Computed values

formula  symmetry  case  functional  remark  result  experiment
trigonal AlB₅N₅P  P3m1  -  rVV10  -  calculated electronic band gap 0.0 eV  -
hexagonal dipalladium silicide  P6₃/mmc  -  PET-MAD-S 1.6 (machine-learned potential)  -  volume 14 Å³/atom  Pd2Si (P-62m): volume 13.94 Å³/atom (diffraction)
BaSrTi2O6  I4mm  +1.5% shear strain between [001] and [100]  DFT (LDA)  -  directionally averaged hole effective mass (harmonic mean) 1.123 m_0  -
wurtzite aluminium antimonide  P6₃mc  -  DFT-PBEsol  -  volume 29 Å³/atom  AlSb (F-43m): volume 28.86 Å³/atom (diffraction)
tetragonal ordered Sc₀.₅Ga₀.₅N  P4/mmm  at 3 GPa  SevenNet-0 (machine-learned potential)  -  volume 11 Å³/atom  -
orthorhombic MgCd₂Zn₃O₆  C222  -  HSE06@PBE  -  calculated electronic band gap 2.0 eV  -
CuAl2-type Ta₂Ni  -  -  DFT-PBEsol  -  density of states within about 0.2 eV of the Fermi energy 0.991 states/eV per atom; unscreened plasma energy averaged over polarisation directions 3.976 eV; in-plane Drude plasma frequency 3.715 eV; c-axis Drude plasma frequency 4.453 eV; orientationally averaged ρλ figure of merit 9.902 10⁻¹⁶ Ω m²; in-plane ρλ product 11.12 10⁻¹⁶ Ω m²  -
W2MoReS8  Pmm2  +1.5% uniaxial strain along [100]  DFT (LDA)  -  density of states within about 0.4 eV of the Fermi energy 0.242 states/eV per atom  -
germanium  -  free-standing 2D crystal  DFT-r2SCAN  -  density of states within about 0.2 eV of the Fermi energy 0.102 states/eV per atom  -
MgSnS₂  -  free-standing 2D crystal  PBE+SOC  doubtful  electron affinity (EA) 4.6 eV  -
rhombohedral MgZnSn₂O₆  R3  ε_biax = -0.75% in the (0001) plane  DFT-PBEsol  -  length of lattice vector a 5.250 Å; c-axis lattice parameter 14.18 Å; calculated density 6.227 g/cc; average nearest-neighbour interatomic distance 2.029 Å; shortest Sn nearest-neighbour distance 2.026 Å; largest Sn–ligand distance in the first coordination shell 2.142 Å  -
monoclinic ordered Ge₀.₂₅Si₀.₇₅O₂  C2/m  -  DFT-PBEsol  -  volume 8 Å³/atom  -
tetragonal HfNi₂Si₂  I4/mmm  ε_biax = +0.8% in the (001) plane  DFT-PBE  -  (001) out-of-plane strain -0.832 %  -
tetragonal Cd₄CF₄  I4/mmm  -  DFT-PBE  doubtful  directionally averaged hole effective mass (harmonic mean) 1.894 m_0  -
orthorhombic ordered W₀.₅Mo₀.₅  Cmmm  ε_biax = -3.6% in the (001) plane  MACE-MPA-0 (machine-learned potential)  -  strain energy per atom 77.47 meV atom⁻¹; half-trace of the in-plane stress tensor (compression negative) -23.85 GPa  -
trigonal NbMoS₂Se₂  P3m1  +1.6% biaxial strain in (0001), no Poisson relaxation  DFT-PBEsol  -  density of states within about 0.2 eV of the Fermi energy 0.483 states/eV per atom  -
TiHf2NbSi4  Pmmm  -  PET-OMat-S (machine-learned potential)  -  K0 132 GPa  -
hexagonal ordered W₀.₅Mo₀.₅Se₂  P6̄m2  -  optB88-vdW  -  volume 22 Å³/atom  -
rhombohedral In₂Ga₂PAs₃  R3m  -  DFT-PBEsol  -  volume 25 Å³/atom  -
beta-NiZn  Pm-3m  -  DFT-PBEsol  -  volume 11 Å³/atom  volume 12.30 Å³/atom (diffraction)
trigonal WZrS₃Se  P3m1  -  PET-OMAD-S (machine-learned potential)  doubtful: it includes the strain energy of another functional's geometry  formation enthalpy -1.0 eV atom⁻¹  -
cubic ThLa  Pm3̄m  -  PET-OMat-S (machine-learned potential)  -  volume 35 Å³/atom  -
zinc-blende indium(III) antimonide  F4̄3m  -  PET-OMat-S (machine-learned potential)  -  volume 36 Å³/atom  volume 33.98 Å³/atom (diffraction)
orthorhombic LiCuB₂C₂  Imm2  +1.6% [001] uniaxial strain, lateral dimensions fixed  PET-OMAD-S (machine-learned potential)  -  strain energy per atom 3.006 meV atom⁻¹; tension-positive uniaxial stress 7.352 GPa  -
orthorhombic indium oxide fluoride  Fddd  +4.5% shear deformation between [100] and [010]  PET-OMat-S (machine-learned potential)  without LO-TO splitting  highest-frequency Γ mode without LO–TO splitting 587 cm^-1  -
Y2Si2O7  P21/m  +2% uniaxial strain along [100], other dimensions held  revPBE  -  conduction-band effective mass 0.49 m_0  -
CsCl-type RuSi  Pm-3m  -  RPBE  -  K0 249 GPa  -
hexagonal hafnium(IV) selenide  P6₃/mmc  -  rVV10  doubtful  density of states within about 0.2 eV of the Fermi energy 0.130 states/eV per atom  -
fluorite-type cobalt disilicide  Fm3̄m  ε_biax = +1.6% in the (001) plane  GFN1-xTB (tight binding)  -  lowest optical phonon frequency at Γ (imaginary shown as negative) 280.8 cm^-1  -
Ta2TiN3  P-6m2  at 4 GPa  DFT-PBEsol  doubtful: the average over energy may be far from the value at the Fermi level itself, and can even change the other way  density of states within about 0.2 eV of the Fermi energy 0.411 states/eV per atom  -
Bi₂InSb₃Se₉  -  free-standing 2D crystal  PET-MAD-S 1.6 (machine-learned potential)  -  formation enthalpy -0.4 eV atom⁻¹  -
Cs2SiCl2F4  I4/mmm  +0.5% biaxial strain in the (110) plane  HSE06@PBE  -  calculated electronic band gap 7.0 eV  -